Computed values

## Rb2PdH6 [Fm-3m, No. 225], -0.8% uniaxial strain along [110]
PET-OMat-S+D3(BJ) (machine-learned potential) results
strain-induced change in total energy: 0.057 meV atom⁻¹
uniaxial stress σ (positive in tension): -0.151 GPa

## ordered Mg0.75Zn0.25S [I-42m, No. 121]
WC results
calculated band gap Eg: 2.9 eV

## VNiPt2 [P4/mmm, No. 123]
rev-vdW-DF2+SOC results
near-Fermi-level density of states (DOS, window half-width ≈ 0.2 eV): 1.017 states/eV per atom
highest spin moment of any atom: 1.151 Bohr magnetons
largest absolute orbital contribution to an atom's magnetic moment: 0.027 Bohr magnetons

## MgPtCuTl [F-43m, No. 216]
hybrid DFT (HSE06) results
near-Fermi-level density of states (DOS, window half-width ≈ 0.2 eV): 0.250 states/eV per atom
mean Fermi speed: 13.43 10⁵ m/s
Hill shear modulus: 20.64 GPa
VRH-averaged elastic modulus E: 58.20 GPa
elastic tensor component C11: 112.1 GPa
elastic tensor component C12: 105.6 GPa

## Zr2Ir [I4/mmm, No. 139]
DFT (r2SCAN) results
near-Fermi-level density of states (DOS, window half-width ≈ 0.2 eV): 0.661 states/eV per atom
mean Fermi speed: 4.121 10⁵ m/s
orientationally averaged unscreened plasma frequency: 4.090 eV
ab-plane unscreened plasma frequency: 3.963 eV
bare c-axis plasma frequency ωp,c: 4.333 eV
bulk resistivity × MFP, directional mean: 13.34 10⁻¹⁶ Ω m²

## Ta2TiCo9 [P-3m1, No. 164]
EAM (force field) results
mean atomic volume: 12 Å3/atom

## NaGaSnO4 [I-4, No. 82]
DFT (LDA) results
remark: doubtful: it relaxed to a cell whose proportions differ from the given one's by over 8%
Hill shear modulus: 16.29 GPa
VRH-averaged elastic modulus E: 43.07 GPa
elastic tensor component C11: 96.73 GPa
elastic tensor component C12: 37.06 GPa
elastic tensor component C13: 31.99 GPa

## WP2 [Cmc21]
MACE-MPA-0 (machine-learned potential) results
mean atomic volume: 15 Å3/atom
experiment: volume 14.64 Å³/atom (diffraction)

## CuAl [Pm-3m, No. 221], +2.4% biaxial strain in the (001) plane
PET-OMat-S (machine-learned potential) results
strain-induced change in total energy: -0.367 meV atom⁻¹
half-trace of the in-plane stress tensor (compression negative): 0.004 GPa

## LiNbSe3 [R3c]
DFT (PBEsol) results
softest optical mode frequency at q = 0 (negative if unstable): 32.78 cm^-1

## BaAu2Te2 [P-3m1, No. 164]
DFT (LDA) results
formation energy: -0.7 eV atom⁻¹

## SnH4 (tin tetrahydride) [C2/c, No. 15]
DFT (LDA) results
mean atomic volume: 12 Å3/atom

## Zn2HgSe3 [I2_12_12_1, No. 24]
HISS results
calculated band gap Eg: 0.8 eV

## Zn5Se3Te2 [R3m]
DFT (PBEsol) results
mean atomic volume: 25 Å3/atom

## Ca3SnSe4 [P4/mmm, No. 123], at 0.5 GPa
hybrid DFT (HSE06) results
calculated Eg (direct): 0.697 eV

## TaNi2Ga [P4/mmm, No. 123]
DFT (LDA) results
formation energy: -0.4 eV atom⁻¹

## AuGeBi [P3m1, No. 156]
DFT (PBEsol) results
formation energy: 0.0 eV atom⁻¹

## Mg3Zn2Ag3 [P-62m, No. 189]
DFT (r2SCAN) results
ρ: 6.177 g/cm³
mean NN distance: 2.734 angstrom
a-axis length: 7.045 angstrom
c-axis length: 3.297 angstrom
avg. NN distance at the Zn site (11 neighbors): 2.837 angstrom

## Sc4NiCu3 [P4/mmm, No. 123]
DFT (LDA) results
calculated band gap Eg: 0.0 eV

## K2GeH6 [Fm-3m, No. 225]
mBEEF results
reciprocal of the direction-averaged inverse hole effective mass: 1.139 m0

## CdZn5S4Se2 [P3m1, No. 156]
DFT (r2SCAN) results
softest optical mode frequency at q = 0 (negative if unstable): 29.63 cm^-1

## NbWO4 [Pm, No. 6]
r2SCAN+D3(BJ) results
near-Fermi-level density of states (DOS, window half-width ≈ 0.4 eV): 0.399 states/eV per atom
highest Γ-point phonon frequency of the simulation cell: 733.7 cm^-1

## orthorhombic BaF2 [Pnma]
DFT (LDA) results
remark: without LO-TO splitting
ω_max(Γ): 354 cm^-1
experiment: BaF2 (fluorite, Fm-3m): highest zone-centre phonon 240.9 cm⁻¹ (single crystal, 300 K, Raman spectroscopy)

## YScS4 [P-1, No. 2]
RS-DDH results
calculated band gap Eg: 2.6 eV

## ordered LaGaTe0.5Se1.5 [Pm, No. 6]
TPSSh results
calculated Eg (direct): 1.570 eV

## MnCoNi4 [Pmm2]
BEEF-vdW results
net magnetization: 1.3 Bohr magnetons per atom

## WMo2STe3Se2 [Cm, No. 8]
rVV10 results
reciprocal of the direction-averaged inverse hole effective mass: 1.236 m0
Hill shear modulus: 24.16 GPa
VRH-averaged elastic modulus E: 60.78 GPa
highest Γ-point phonon frequency of the simulation cell: 351.4 cm^-1
excess enthalpy over a mechanical mixture of Cm WMo2SSe5 and Cm WMo2STe5: 7.512 meV atom⁻¹
ν (Hill average): 0.258

## 2H-CuGaO2 [P63/mmc]
DFT (PBEsol) results
formation energy: -1.4 eV atom⁻¹

## Zr2VFe3 [R-3m, No. 166], at 16 GPa
DFT (r2SCAN) results
remark: doubtful
mean atomic volume: 14 Å3/atom

## Sr2AlVO6 [Fm-3m, No. 225]
hybrid DFT (HSE06) results
remark: without LO-TO splitting
ω_max(Γ): 833 cm^-1

## 1T-titanium diselenide, +1.2% uniaxial strain along [1-100]
rVV10 results
near-Fermi-level density of states (DOS, window half-width ≈ 0.2 eV): 0.338 states/eV per atom
mean Fermi speed: 3.197 10⁵ m/s
strain-induced change in total energy: 0.971 meV atom⁻¹
uniaxial stress σ (positive in tension): 1.177 GPa

## L10 AuCu [P4/mmm]
DFT (r2SCAN) results
mean atomic volume: 15 Å3/atom
experiment: volume 14.39 Å³/atom (diffraction)